Calculated properties

Crystal  Space group  Case  experimental value  Method  Bulk modulus [GPa]
SnSi5  I-4m2  -  -  GFN1-xTB (tight binding)  81
monoclinic Al6P4AsSb  #8  -  -  SevenNet-0 (machine-learned potential)  80
orthorhombic SnSi3O8  #71  -  -  PBEsol  255
In2GaAs3  Imm2  -  -  PET-MAD-S 1.6 (machine-learned potential)  57
monoclinic InGaAs2  #8  -  -  LDA  65
monoclinic Fe3CoB4  #6  -  -  PET-OMat-S (machine-learned potential)  263
orthorhombic CSi9  #44  -  -  PET-OMat-S (machine-learned potential)  97
tetragonal CrReO6  #99  -  -  PET-OMAD-S (machine-learned potential)  116
rhombohedral Co3PdSi4  #146  -  -  SevenNet-l3i5 (machine-learned potential)  216
Cu  Fm-3m  -  bulk modulus 137 GPa  EAM (force field)  139
rhombohedral GaAlB2N4  #160  -  -  PET-OMAD-S (machine-learned potential)  249
Al4As3Sb  Amm2  on the lattice of Ga4As3Sb  -  PBEsol  70
pyrite-type ZnSe2  -  -  -  LDA  75
hexagonal H4NF  -  -  -  PBEsol  33
trigonal EuSiN2  #156  -  -  PET-OMat-S (machine-learned potential)  114
double perovskite Ba2ScSbO6  -  -  -  r2SCAN  154
W  -  -  bulk modulus 300 GPa (bcc, single crystal, 298 K, derived from measured single-crystal elastic constants)  PBE  305
zinc blende HfC  #216  -  HfC (B1 NaCl, Fm-3m): bulk modulus 242 GPa (298 K)  LDA  173
rhombohedral WTi2V2C5  #160  -  -  PET-MAD-S 1.6 (machine-learned potential)  254
tetragonal Mg5S4Se  #139  -  -  SevenNet-0 (machine-learned potential)  70
wurtzite CdTe  P63mc  -  CdTe (zincblende, F-43m): bulk modulus 42.5 GPa (ultrasonic)  Stillinger-Weber (force field)  43
YGa3  Pm-3m  on the lattice of YAl3  -  LDA  79
rhombohedral PtNi2TeO6  #146  -  -  PBE  145
monoclinic TiC2O6  #5  -  -  SevenNet-l3i5 (machine-learned potential)  90
rhombohedral InGaNAs  #160  -  -  MACE-MPA-0 (machine-learned potential)  73
cubic Gd3AlGe  #221  -  -  PET-OMat-S (machine-learned potential)  56
In3Ga2Al2P7  R3m  -  -  PET-OMat-S (machine-learned potential)  69
Zn4HfSiO8  I-4  -  -  PBEsol  123
tetragonal Li2Cu2SeTe  #99  -  -  PBEsol  49
tetragonal Rb2PbCdBr6  #123  -  -  PET-MAD-S 1.6 (machine-learned potential)  22
monoclinic LaYTa2O8  #5  -  -  SevenNet-l3i5 (machine-learned potential)  135
AgLi7O4  Cm  -  -  SevenNet-0 (machine-learned potential)  65